Calculated properties

LC-ωPBE run on KSbSe₂ (No. 2), geometry optimized at the r²SCAN+rVV10 level finished: calculated band gap = 6.39 eV
revTPSS run on CaC₂ (No. 139) finished: volume = 15.9 Å³ per atom [lab value: CaC2 (P-1): volume = 16.32 Å³/atom (diffraction)]
PBEsol run on L12 CrPt₃ (No. 221) finished: net magnetic moment = 0.66 μB per atom [lab value: saturation moment per atom = 0.545 μB (Cu3Au type, 0 K, ordered state)]
r2SCANh run on DyVO₄ (No. 141) finished: elastic constant C33 = 340 GPa, elastic constant C44 = 51.5 GPa, elastic constant C66 = 18.5 GPa [lab value: C66 = 15 GPa]
optB86b-vdW run on delafossite CuGaO₂ finished: formation energy = -1.44 eV per atom
PBE run on B11 TiAu finished: formation energy = -0.44 eV per atom
B3LYP run on RbCuZrS3 (Cmcm) finished: lattice constant a = 3.839 Å, lattice constant b = 15.069 Å, lattice constant c = 9.985 Å [lab value: a = 3.76 Å (single crystal, 293 K, single-crystal X-ray diffraction, on the paper's own axes)]
r2SCANh, Reuss's bound, as under hydrostatic pressure run on α-Bi₂Te₃ finished: bulk modulus = 16 GPa [lab value: bulk modulus = 37.4 GPa (at room temperature)]
HISS run on VMoO₅ (No. 85), at the r2SCAN+U+rVV10 geometry finished: calculated band gap = 4.35 eV [lab value: band gap = 1.6 eV (photoacoustic spectroscopy)]
r2SCAN+rVV10 run on FeGe(OH)₆ (No. 1) finished: volume = 7.4 Å³ per atom
LDA run on Pt (Fm-3m) finished: bulk modulus = 308 GPa [lab value: bulk modulus = 282.7 GPa (fcc, 300 K)]
HSE06+D3 run on orthorhombic Cs₂SO₄ (remark: the highest of several in any direction) finished: LO phonon at Γ = 1190 cm⁻¹
r2SCAN-L run on rhombohedral CsGeCl₃ (No. 160) finished: formation energy = -1.50 eV per atom
vdW-DF3-opt2 run on ZrSe3 (P21/m) finished: formation energy = -1.09 eV per atom
PBEsol run on delafossite CuInO₂ finished: volume = 13.6 Å³ per atom [lab value: volume = 13.60 Å³/atom (diffraction)]
PBE+D3 run on scheelite ZrGeO₄ finished: lattice constant a = 4.890 Å, lattice constant c = 10.613 Å [lab value: a = 4.87, c = 10.57 Å (scheelite type)]
HSE06 run on calcium ferrite-type SrIn₂O₄ finished: volume = 13.2 Å³ per atom [lab value: volume = 13.10 Å³/atom (diffraction)]
vdW-DF2 run on half-Heusler ErPdBi finished: isotropic shear modulus = 26.4 GPa, isotropic Young's modulus = 70.0 GPa, isotropic Poisson's ratio = 0.324, elastic constant C11 = 96.8 GPa, elastic constant C12 = 51.2 GPa, elastic constant C13 = 51.2 GPa [lab value: Young's modulus = 110 GPa (half-Heusler, polycrystal, spark plasma sintered, PEM)]
PBEsol run on full-Heusler Ni₂NbSn finished: volume = 14.3 Å³ per atom [lab value: volume = 14.74 Å³/atom (diffraction)]
r2SCAN with independent particles and G0W0's gap run on zincblende AlAs (No. 216), r²SCAN-relaxed geometry finished: electronic permittivity = 7.68 [lab value: electronic permittivity = 8.16 (zincblende)]
rev-vdW-DF2 run on tetrahedrite Cu₁₂Sb₄S₁₃ finished: volume = 19.0 Å³ per atom [lab value: volume = 19.00 Å³/atom (295 K, diffraction)]
r2SCAN+rVV10 run on Ba (No. 229) finished: volume = 62.7 Å³ per atom [lab value: volume = 62.50 Å³/atom (5 K, diffraction)]
PBEsol run on ilmenite NiTiO3 (R-3) (remark: of the electrons alone, at long wavelengths) finished: refractive index = 3.16, birefringence = 0.0526
SCAN run on beta-Ti3Au (Pm-3n) finished: net magnetic moment = 0.00 μB per atom